Calculated properties

* ordered GaTe<sub>0.25</sub>Se<sub>0.5</sub>S<sub>0.25</sub> [Pm]: r2SCAN+D3(BJ) (remark: without LO-TO splitting) ω<sub>max</sub>(Γ) 332 1/cm
* CsClF<sub>2</sub> [R-3m]: DFT (r2SCAN) (remark: without LO-TO splitting) ω<sub>max</sub>(Γ) 453 1/cm
* NbPtGa [F-43m]: PET-OMAD-S (machine-learned potential) (remark: without LO-TO splitting) ω<sub>max</sub>(Γ) 212 1/cm
* ScCuPb [F-43m], lattice parameters set to ScAuPb values: DFT (r2SCAN) (remark: without LO-TO splitting) ω<sub>max</sub>(Γ) 162 1/cm
* LiRuBr<sub>4</sub> [I-4]: hybrid DFT (HSE06) (remark: doubtful: a missing or small moment may come from starting with too little spin, or none; without LO-TO splitting) ω<sub>max</sub>(Γ) 297 1/cm
* Sc<sub>2</sub>ZrGaC [P4/mmm], lattice parameters set to Sc<sub>2</sub>TiGaC values: HISS (remark: without LO-TO splitting) ω<sub>max</sub>(Γ) 820 1/cm
* RbAgH3 [I4/mmm]: PET-OMat-S (machine-learned potential) (remark: without LO-TO splitting) ω<sub>max</sub>(Γ) 1542 1/cm
* SnSi<sub>5</sub> [I-4m2], uniaxial [110] strain of +3.6%: DFT (r2SCAN) (remark: without LO-TO splitting) ω<sub>max</sub>(Γ) 472 1/cm
* Ga7P3As3Sb [R3m], -1.2% uniaxial strain along [0001]: DFT-PBEsol (remark: without LO-TO splitting) ω<sub>max</sub>(Γ) 369 1/cm
* NaCl-type gallium telluride, -3% uniaxial deformation along [111], cell otherwise fixed: DFT (LDA) (remark: without LO-TO splitting) ω<sub>max</sub>(Γ) 107 1/cm [observed: unstrained GaTe (monoclinic layered, C2/m): highest zone-centre phonon = 283 cm⁻¹ (single crystal, 300 K, micro-Raman)]
* Cs2CaMgSb2 [P-4m2]: PET-MAD-S 1.6 (machine-learned potential) (remark: without LO-TO splitting) ω<sub>max</sub>(Γ) 217 1/cm
* SnSeS<sub>4</sub> [P2/m]: optB88-vdW (remark: without LO-TO splitting) ω<sub>max</sub>(Γ) 326 1/cm
* ZnAg<sub>6</sub>Al [P-6m2]: DFT-PBEsol (remark: without LO-TO splitting) ω<sub>max</sub>(Γ) 218 1/cm
* LaAlPAs [Cm]: DFT-PBEsol (remark: without LO-TO splitting) ω<sub>max</sub>(Γ) 444 1/cm
* ordered Cd<sub>0.5</sub>Mg<sub>0.5</sub>S<sub>0.5</sub>Se<sub>0.5</sub> [P3m1]: DFT (r2SCAN) (remark: without LO-TO splitting) ω<sub>max</sub>(Γ) 370 1/cm
* CaAg<sub>2</sub>In [Fm-3m], at 4.5 GPa: DFT (r2SCAN) (remark: without LO-TO splitting) ω<sub>max</sub>(Γ) 218 1/cm
* SnGeSi<sub>4</sub> [P3m1], uniaxial [0001] strain of +0.8%: PET-MAD-S 1.6 (machine-learned potential) (remark: without LO-TO splitting) ω<sub>max</sub>(Γ) 492 1/cm
* BiSbTe3 [P2/m], at 1.5 GPa: PET-OMAD-S+D3(BJ) (machine-learned potential) (remark: without LO-TO splitting) ω<sub>max</sub>(Γ) 160 1/cm [observed: BiSbTe3 (alloy, R-3m) at ambient pressure: highest zone-centre phonon = 155.5 cm⁻¹ (Raman)]
* SrSnTeO<sub>6</sub> [P312]: PBE0-1/3 (remark: without LO-TO splitting) ω<sub>max</sub>(Γ) 730 1/cm
* AsSeCl [P3m1], +3% equibiaxial strain in (0001): vdW-DF-C09 (remark: without LO-TO splitting) ω<sub>max</sub>(Γ) 266 1/cm
* Zr<sub>2</sub>MoPt [Fm-3m]: DFT (r2SCAN) (remark: without LO-TO splitting) ω<sub>max</sub>(Γ) 206 1/cm
* RbY<sub>2</sub>TlS<sub>4</sub> [P-6m2]: DFT (r2SCAN) (remark: without LO-TO splitting) ω<sub>max</sub>(Γ) 312 1/cm
* Pd<sub>5</sub>Al<sub>7</sub> [I4mm]: DFT-PBEsol (remark: without LO-TO splitting) ω<sub>max</sub>(Γ) 369 1/cm
* Sc<sub>2</sub>InY<sub>3</sub>N<sub>6</sub> [P-3m1]: DFT-PBEsol (remark: without LO-TO splitting) ω<sub>max</sub>(Γ) 586 1/cm
* Ag<sub>2</sub>InScO<sub>4</sub> [P-3m1]: MACE-MPA-0+D3(BJ) (machine-learned potential) (remark: without LO-TO splitting) ω<sub>max</sub>(Γ) 610 1/cm
* AgCo<sub>2</sub>Al<sub>3</sub> [P4/mmm]: DFT (r2SCAN) (remark: without LO-TO splitting) ω<sub>max</sub>(Γ) 384 1/cm
* ScZn<sub>2</sub> [P-62m]: hybrid DFT (HSE06) (remark: without LO-TO splitting) ω<sub>max</sub>(Γ) 239 1/cm
* SnGe<sub>2</sub>Se<sub>6</sub> [C2/m], lattice parameters set to SnPt<sub>2</sub>Se<sub>6</sub> values: rVV10 (remark: without LO-TO splitting) ω<sub>max</sub>(Γ) 233 1/cm
* SrZnSb [P63/mmc]: PET-OMAD-S (machine-learned potential) (remark: without LO-TO splitting) ω<sub>max</sub>(Γ) 204 1/cm
* Mo<sub>2</sub>PtNi [Cmmm]: DFT-PBEsol (remark: without LO-TO splitting) ω<sub>max</sub>(Γ) 223 1/cm
* CsRb2Br3 [P-3m1], on the lattice of CsRb2Cl3: N12 (remark: without LO-TO splitting) ω<sub>max</sub>(Γ) 121 1/cm
* TiZr<sub>2</sub>S<sub>3</sub>Se<sub>3</sub> [P3m1], lattice parameters set to HfZr<sub>2</sub>S<sub>3</sub>Se<sub>3</sub> values: MACE-MPA-0+D3(BJ) (machine-learned potential) (remark: without LO-TO splitting) ω<sub>max</sub>(Γ) 305 1/cm